Ge$_4$Si in C2/m, monoclinic
functional: PBE
atomic volume: 23.2 Å3/atom

Al$_3$P$_2$As in P$\bar{3}$m1, trigonal, +2% (0001) biaxial strain
functional: LDA
computed energy band gap: 0.00 eV

Si$_5$Ge$_2$Sn$_3$ in R3m, rhombohedral, external pressure of 3 GPa
functional: r2SCAN
computed energy band gap: 0.00 eV

w-aluminum nitride
functional: PET-MAD-S 1.6 (machine-learned potential)
atomic volume: 10.4 Å3/atom
observed: volume 10.43 Å³/atom (diffraction)

ScSbSe2Te, sheet, +2% biaxial strain in its plane
functional: LDA
remark: doubtful
ionization energy: 5.08 eV

Hf2SrBaO6 in P4/mmm, under uniaxial strain of -1% in the [110] direction
functional: PBEsol
hole effective mass m$_h$* harmonically averaged over directions: 1.184 m_0
strain energy: 1.152 meV per atom
σ$_{uniaxial}$ (tensile > 0): -2.625 GPa

Ba$_2$CaWS$_6$ in I4/m, tetragonal, +3% biaxial strain parallel to (100), zero out-of-plane strain
functional: HSE06@PBE
computed energy band gap: 1.21 eV

CrNbC$_2$ in P$\bar{6}$m2, hexagonal
functional: PET-OMat-S (machine-learned potential)
atomic volume: 10.0 Å3/atom

CdSn$_3$O$_4$, sheet, +2% in-plane uniaxial strain perpendicular to the shortest lattice vector
functional: LDA
remark: doubtful
electron affinity χ: 2.53 eV

Ba$_3$TaTi$_2$O$_9$ in P4/mmm, tetragonal, external pressure of 9 GPa
functional: SevenNet-0 (machine-learned potential)
atomic volume: 12.9 Å3/atom

YGa$_2$N$_3$ in Immm, orthorhombic
functional: rev-vdW-DF2
lowest optical phonon frequency at Γ (imaginary shown as negative): -257.6 cm-1

MgIn2HfO6 in P-3m1
functional: PBEsol
computed energy band gap: 1.47 eV

ZrGeO4 in C2/m
functional: r2SCAN
ΔH$_f$: -2.67 eV atom⁻¹

RuSi$_2$ in Fm$\bar{3}$m, cubic
functional: revPBE
atomic volume: 15.7 Å3/atom

Sc$_4$AlGaN$_6$ in C2/m, monoclinic
functional: r2SCAN
remark: doubtful
m$_e$*: 0.38 m_0

SnSiO$_4$ in I$\bar{4}$, tetragonal, same cell size and shape as GeSiO$_4$
functional: PBE0
computed E$_g$ (direct): 6.302 eV

InAlPAs in Pmm2, orthorhombic, same cell size and shape as InAlPSb
functional: PBE
average nearest-neighbor distance: 2.574 Å
average of the 4 shortest interatomic distances from the As site: 2.657 Å

WHfSTe$_3$ in P$\bar{3}$m1, trigonal
functional: rev-vdW-DF2
atomic volume: 25.5 Å3/atom

InAlAsSb in R3m, rhombohedral
functional: SevenNet-0 (machine-learned potential)
atomic volume: 29.9 Å3/atom

Ba$_2$SrP$_2$O$_8$ in R$\bar{3}$m, rhombohedral
functional: PBEsol
atomic volume: 13.9 Å3/atom

rhodium ditelluride in Pnnm, orthorhombic, under uniaxial strain of +1% in the [010] direction
functional: PBE
strain energy: 0.852 meV per atom
σ$_{uniaxial}$ (tensile > 0): 1.109 GPa

EuTl$_3$Si$_7$ in R$\bar{3}$c, rhombohedral
functional: PBE+U
lattice parameter along the a axis: 10.48 Å
lattice parameter c: 18.87 Å

CuGaAsBr in I212121, -2.25% uniaxial strain along [100]
functional: PW91
remark: doubtful: the gap is so narrow that the bands may be crossed or inverted
computed E$_g$ (direct): 0.252 eV

W$_3$MoSe$_5$Te$_3$ in Pm, monoclinic
functional: B3LYP
remark: doubtful: the step to a band edge, which was taken from another method's bands, may not hold here
computed E$_g$ (direct): 1.565 eV

GaAlO3 in Cm, -0.8% uniaxial strain along [001]
functional: PBEsol
atomic volume: 10.0 Å3/atom

In$_2$AlP$_2$As in P3m1, trigonal, same cell size and shape as Ga$_2$AlP$_2$As
functional: WC
hole effective mass m$_h$* harmonically averaged over directions: 0.209 m_0

Zn$_2$SeTe in P3m1, trigonal, under uniaxial strain of -3.6% in the [0001] direction
functional: GLLB-SC
computed energy band gap: 1.26 eV
observed: unstrained ZnSe0.5Te0.5 (alloy, F-43m): band gap 2.12 eV

beta-silicon nitride
functional: HSE06
computed energy band gap: 5.76 eV
observed: Si3N4 (amorphous): band gap 5.0 eV (approximate value)

Al4Te2SeS in P3m1, +0.8% biaxial strain in the (0001) plane
functional: PBE+D3(BJ)
ε$_⊥$ (normal to the (0001) plane): -0.565 %

AgSn$_3$ in Pm$\bar{3}$m, cubic, shear strain of +4.5% between the [001] and [110] directions
functional: PBEsol
remark: doubtful
average DOS within approximately ±0.2 eV of the Fermi level: 0.394 states/eV per atom

Pb2ZrSnO6 in P4/mmm, at 4 GPa
functional: PET-OMAD-S (machine-learned potential)
atomic volume: 13.5 Å3/atom

Ga$_3$PAsSb in Cm, monoclinic
functional: PET-OMat-S+D3(BJ) (machine-learned potential)
ΔH$_f$: -0.23 eV atom⁻¹